Calculated properties

Sr3RbAsSe2 in P4/mmm, no. 123 | GGA-PBEsol | density of states within about 0.2 eV of the Fermi level 0.247 states/eV per atom
Ni2PdFe in R3m, no. 160 | r²SCAN | density of states within about 0.2 eV of the Fermi level 0.927 states/eV per atom | mean Fermi velocity 3.394 10⁵ m/s | spin polarisation near the Fermi level -69.95 % | largest spin moment on one atom 2.991 μB
CoLiF4 in P21/c, no. 14, +2% strain applied along the [100] axis | MACE-MPA-0 (machine-learned potential) (remark: not the ground state) | volume 11.9 Å³ per atom [measured: unstrained CoLiF4 (P21/c): volume = 10.65 Å³/atom (diffraction)]
lonsdaleite (carbon) in P63/mmc, no. 194 | GFN1-xTB (tight binding) | volume 5.6 Å³ per atom [measured: volume = 5.56 Å³/atom (diffraction)]
rock-salt BaSe in Fm-3m | GW (G₀W₀@PBE) | computed smallest direct gap 3.268 eV [measured: smallest direct gap = 3.66 eV (NaCl type, single crystal, 2 K, direct gap at X point)]
GaFe3Mn3Ge in P4mm, no. 99 | r²SCAN | net magnetic moment 2.03 μB per atom
Cu2CoAl in P3m1, on the lattice of Ir2CoAl | GGA-PBEsol (remark: doubtful) | largest spin moment on one atom 1.228 μB
CrNa3B2O6 in P21/c, no. 14 | r²SCAN | largest spin moment on one atom 2.850 μB